First-principles data

[PET-OMAD-S+D3(BJ) (machine-learned potential)] MoWSe3Te [P3m1, trigonal], ε_[0001] = -0.8%, uniaxial: volume = 20 Å³/atom
[rev-vdW-DF2] SbNbC2 [P6_3mc, hexagonal]: volume = 19 Å³/atom
[DFT-PBE] La2FeScO6 [R-3] (remark: doubtful: the run may have ended in a false, metastable or unconverged electronic or spin state): volume = 12 Å³/atom
[PBE+D3(BJ)] VSnSe4 [P3m1], -2% biaxial strain in the (0001) plane: volume = 22 Å³/atom
[DFT-PBE] CuLu3S3Te2 [P-62m, hexagonal], +1.5% isotropic strain within the (10-10) plane: volume = 37 Å³/atom
[DFT-PBE] K2ClBr [P4/mmm], at 1.5 GPa: volume = 32 Å³/atom
[SevenNet-l3i5 (machine-learned potential)] ZrSiC2 [R3m]: volume = 14 Å³/atom
[GFN1-xTB (tight binding)] MoWSSe3 [P3m1, trigonal]: volume = 19 Å³/atom
[DFT-PBE] LiPF6 [R-3, rhombohedral]: volume = 12 Å³/atom
[DFT-PBE] Pb5S4Se [I4/mmm, tetragonal], under 4.5 GPa pressure: volume = 26 Å³/atom
[MACE-MPA-0 (machine-learned potential)] Zn3Cd3Mg2O8 [P3m1, trigonal], ε_[0001] = -2.4%, uniaxial: volume = 14 Å³/atom
[DFT-PBEsol] Tl3GeF7 [P4/mbm, tetragonal], -0.8% isotropic strain within the (001) plane: volume = 17 Å³/atom
[WC] zinc-blende GaSb [F-43m]: volume = 29 Å³/atom
[MS2] MnReYbSb2 [P3m1, trigonal], under 2 GPa pressure: volume = 22 Å³/atom
[SevenNet-0 (machine-learned potential)] InSc2Y3N6 [Cm, monoclinic]: volume = 13 Å³/atom
[DFT-r2SCAN] SbGa2P3 [I-4m2, tetragonal]: volume = 23 Å³/atom
[DFT-PBEsol] GeZrO3 [Amm2]: volume = 14 Å³/atom
[vdW-DF-C09] cubic ZrO2: volume = 11 Å³/atom; vs experimental value: volume = 11.34 Å³/atom (diffraction)
[DFT-PBEsol] Gd2Au2GaP [P-6m2], at 8 GPa: volume = 19 Å³/atom
[EAM (force field)] PdAu [R-3m], -0.5% biaxial strain in the (0001) plane: volume = 16 Å³/atom
[PBE+D3(BJ)] Ga2TeSe [P-6m2, hexagonal], under 4 GPa pressure: volume = 24 Å³/atom
[DFT-PBEsol] Pt2ZnSn [F-43m], at 8 GPa: volume = 16 Å³/atom
[PET-OMAD-S (machine-learned potential)] Ga5As2Sb3 [R3m], -1.5% uniaxial strain along [0001]: volume = 26 Å³/atom
[AM05] BiNbLi2O6 [R-3, rhombohedral]: volume = 12 Å³/atom
[MS2] Pt: volume = 15 Å³/atom; vs experimental value: volume = 15.09 Å³/atom (diffraction)
[SevenNet-0 (machine-learned potential)] TaCo6Ge6 [P6/mmm]: volume = 13 Å³/atom
[DFT-PBEsol] BiInS2Te [Imm2]: volume = 33 Å³/atom
[PBE+D3(BJ)] Hg2PI [R3m, rhombohedral], ε_[11-20] = +2.4%, uniaxial: volume = 32 Å³/atom
[DFT-PBE] TiHfPb2O6 [P4mm, tetragonal], under 15 GPa pressure: volume = 13 Å³/atom
[DFT-PBEsol] ZnCoTe2 [P-4m2, tetragonal]: volume = 25 Å³/atom
[GFN1-xTB (tight binding)] Sn4Ge3Si3 [Imm2, orthorhombic], ε_[001] = -1.5%, uniaxial: volume = 27 Å³/atom
[DFT-PBEsol] GaInHgSe4 [Aem2, orthorhombic], under 0.5 GPa pressure: volume = 26 Å³/atom